DFT results

According to DFT-PBEsol, Se2 Si1 (space group Fd-3m) has a DOS within ~0.2 eV of EF of 0.911 states/eV per atom.
At the r²SCAN+D3(BJ) level, C6H2Cl2O4 (space group P2_1/c) shows a harmonic mean of the directional hole effective masses of 2.896 m_e.
According to DFT (LDA), Al6 Cu1 Ru2 (space group C2/c) has a DOS within ~0.4 eV of EF of 0.474 states/eV per atom.
At the DFT-HSE06 level, Mo1 O6 W1 (space group P3m1) (P3m1 ordered phase, 33% dissimilar pairs) shows an average volume per atom of 14.0 Å^3/atom.
According to rVV10, C20H8Cl4N2 (space group P2_1/c) has a calculated Eg of 0.40 eV.
At the r²SCAN+rVV10 level, Mn2 O6 Sn1 Zn1 (space group R3) (ferromagnetic (0001) sheets with alternating magnetization) shows a highest spin magnetic moment among all atomic sites of 4.183 Bohr magnetons.
At the BEEF-vdW level, C1 In2 Zr1 (space group P6_3/mmc) shows a DOS within ~0.2 eV of EF of 0.907 states/eV per atom, a Hill-averaged shear modulus GH of 33.17 GPa, a VRH-averaged elastic modulus E of 88.36 GPa, a C11 of 135.4 GPa, a C12 of 67.65 GPa and a C13 of 54.31 GPa.
At the N12 level, Ga1 Li2 Rh1 (space group F-43m) (-2.4% isotropic strain within the (001) plane) shows a calculated Eg of 0.00 eV.
At the DFT-r2SCAN level, Ba6SiGeO2 (space group I-42m) (-3% uniaxial strain along [110]) shows a strain energy of 5.846 meV/atom and a uniaxial stress (tension positive) of -1.937 GPa.
At the BEEF-vdW level, Ca1 Co1 O8 S2 (space group C2/m) (under uniaxial strain of -1% in the [100] direction) shows a magnetic moment per atom of 0.25 μB/atom.
According to DFT (LDA), Pb1 Se1 Sn1 Te1 (space group P6_3mc) (remark: doubtful: it includes the strain energy of another functional's geometry) has a formation enthalpy of -0.15 eV atom⁻¹.
At the SevenNet-0 (machine-learned potential) level, Nb1 Ni3 (space group P2_1/m) shows a formation enthalpy of -0.29 eV atom⁻¹. As measured, Nb1 Ni3 (Pmmn) has a formation enthalpy of -127.2 kJ/mol (powder, calorimetry).
According to GFN1-xTB (tight binding), γ-Si3N4 (space group Fd-3m) (-1.6% uniaxial strain along [110]) has a harmonic mean of the directional hole effective masses of 0.958 m_e, a strain energy of 3.387 meV/atom and a uniaxial stress (tension positive) of -7.582 GPa.
According to OFR2, β-W (remark: doubtful: the average over energy may be far from the value at the Fermi level itself, and can even change the other way) has a DOS within ~0.2 eV of EF of 0.353 states/eV per atom.
According to r²SCAN+D3(BJ), Br4 Si1 (space group I-43m) (at 0.5 GPa) has a calculated smallest valence-to-conduction band gap at the same k-point of 4.472 eV.
At the DFT-r2SCAN level, O2 Si1 (space group P2_1) (sheared by +1.5% between the [100] and [010] axes) shows a mean nearest-neighbour distance of 1.607 Å, a min. O–1NN distance of 1.602 Å and a longest O–X distance (X = first-shell neighbor) of 1.615 Å.
At the DD-r²SCANH level, C1 Se2 (space group Cmce) shows a calculated smallest valence-to-conduction band gap at the same k-point of 4.365 eV.
At the DFT-HSE06 level, Ag1 Fe2 Sb1 Te4 (space group Aem2) ((001) biaxial strain, ε∥ = +2.4%, ε⊥ = 0) shows a magnetic moment per atom of 0.00 μB/atom.
According to DFT-r2SCAN, Ag5Sn2 (space group P4/mmm) (remark: doubtful: it relaxed to a cell whose proportions differ from the given one's by over 8%) has a formation enthalpy of 0.10 eV atom⁻¹.
According to DFT (LDA), Hf1 Te8 Ti1 Zr2 (space group P2/m) (at 8 GPa) has a DOS within ~0.4 eV of EF of 0.393 states/eV per atom.
According to SCAN, Cu2 Hg2 S3 Te1 (space group Cm) (remark: doubtful: it includes the strain energy of another functional's geometry) has a formation enthalpy of -0.19 eV atom⁻¹.
According to EAM (force field), Co3 Fe1 Ni3 (space group P6_3/m) has a bulk modulus B of 165 GPa.
At the DFT-PBEsol level, Cd7Cu (space group Fmmm) (remark: without LO-TO splitting) shows a maximum zone-center phonon frequency (no LO-TO splitting) of 163 cm^-1.
At the DFT-PBEsol level, Au2 Bi1 Cs4 P1 (space group Amm2) shows a lowest Γ-point phonon frequency excluding acoustic modes (imaginary reported as negative) of 24.18 cm^-1, a strong-absorption edge at α = 10 × 10⁴ cm⁻¹ of 1.514 eV, a reflectivity R(λ = 589 nm) of 35.48 %, a refractive index at a wavelength of 589 nm of 3.547, an imaginary refractive index (589 nm) of 1.147 and a refractive index at a wavelength of 193 nm of 1.161.
According to LAK, Bi3 Ga4 N1 (space group Pm-3m) has a DOS within ~0.2 eV of EF of 0.748 states/eV per atom.
According to DFT-PBEsol, MgIn2SnN4 (space group I-42m) (on the lattice of MgIn2GeN4) has a bulk modulus B of 185 GPa.
According to DFT-PBEsol, pyrochlore Bi2Sn2O7 (+2% [110] uniaxial strain, lateral dimensions fixed) has an optical transition energy (median) of 5.769 eV, a strain energy of 3.922 meV/atom and a uniaxial stress (tension positive) of 4.997 GPa.
At the DFT-HSE06 level, Au1 F6 Ga1 Na2 (space group C2/m) shows a calculated Eg of 4.51 eV.
At the TASK level, Ca1 N2 Ti1 (space group P3m1) shows an average electron effective mass of 2.14 m_e.
At the r²SCAN+rVV10 level, CH8N4O4S (space group P-1) (at 0.5 GPa) (remark: doubtful) shows an average electron effective mass of 5.12 m_e.
According to evGW0@r²SCAN, As4 La1 Sc3 Se4 (space group Pm) (+0.75% isotropic strain within the (010) plane) has a calculated Eg of 0.41 eV.
According to DFT-PBEsol, Ag1 Mn1 S2 (space group R3m) has an average volume per atom of 16.1 Å^3/atom.